AM05 run on ordered Y2Mg0.5Zn0.5Se4 in F-43m, at 0.5 GPa finished: average volume per atom = 27 A^3/atom
GFN1-xTB (tight binding) run on C3Si5 in P3m1 (remark: doubtful: it relaxed to a cell whose proportions differ from the given one's by over 8%) finished: average volume per atom = 13 A^3/atom
MACE-MPA-0 (machine-learned potential) run on beta′-molybdenum(VI) oxide in P2_1/c (remark: doubtful) finished: average volume per atom = 15 A^3/atom; vs observed: volume 13.18 Å³/atom (diffraction)
vdW-DF-C09 run on Cs2SiCl2F4 in I4/mmm, +1% biaxial strain in the (110) plane finished: average volume per atom = 21 A^3/atom
PBE run on ordered Sc0.25Ga0.25Al0.5N in Cm, -1.5% uniaxial strain along [010] finished: average volume per atom = 12 A^3/atom
PBEsol run on NiCo5HfGe6 in Cmm2, +1.5% uniaxial strain along [100] finished: average volume per atom = 13 A^3/atom
PET-OMAD-S (machine-learned potential) run on SnCdSSe in Pmm2 finished: average volume per atom = 23 A^3/atom
GFN1-xTB (tight binding) run on Mo2WS4Se2 in P3m1, +0.75% uniaxial strain along [1-100] (remark: doubtful: it relaxed to a cell whose proportions differ from the given one's by over 8%) finished: average volume per atom = 18 A^3/atom
revPBE run on HfSe2 in P42/nmc, at 2 GPa finished: average volume per atom = 24 A^3/atom
PBE run on FePtGe2 in P21, -1.2% biaxial strain in the (001) plane finished: average volume per atom = 15 A^3/atom
rSCAN run on In in Fm-3m finished: average volume per atom = 26 A^3/atom; vs observed: In (I4/mmm): volume 26.02 Å³/atom (diffraction)
PET-OMat-S (machine-learned potential) run on MnCdSe2 in C2/m, +1% biaxial strain in the (010) plane finished: average volume per atom = 22 A^3/atom
GFN1-xTB (tight binding) run on ordered Zr0.25Ti0.75O2 in Cmmm finished: average volume per atom = 10 A^3/atom
PW91 run on Ni5Ge3 in C2/c, at 5 GPa finished: average volume per atom = 12 A^3/atom
PBE run on NiCoRuAl3 in P4mm finished: average volume per atom = 13 A^3/atom
PBE run on Ga3Al in I4/mmm, at 8 GPa finished: average volume per atom = 16 A^3/atom
LDA run on PbAl2Mn2Si in P4mm, spins alternating (100) planes finished: average volume per atom = 15 A^3/atom
MACE-MPA-0 (machine-learned potential) run on ordered Sn0.25Ge0.75 in P3m1 finished: average volume per atom = 26 A^3/atom
r2SCAN run on TaTiBa2O6 in P4/mmm, +2.4% uniaxial strain along [001] finished: average volume per atom = 14 A^3/atom
SevenNet-0 (machine-learned potential) run on ordered Mg0.25Cd0.75O in P3m1 finished: average volume per atom = 16 A^3/atom
PBEsol run on wurtzite lithium bromide finished: average volume per atom = 24 A^3/atom; vs observed: LiBr (Fm-3m): volume 20.81 Å³/atom (diffraction)
PBEsol run on MgZnO2 in I41/amd, +0.5% uniaxial strain along [100] finished: average volume per atom = 10 A^3/atom
r2SCAN run on CaAuAs in P63/mmc finished: average volume per atom = 22 A^3/atom
PET-OMat-S (machine-learned potential) run on Zn2AuCuGe2 in R3m finished: average volume per atom = 18 A^3/atom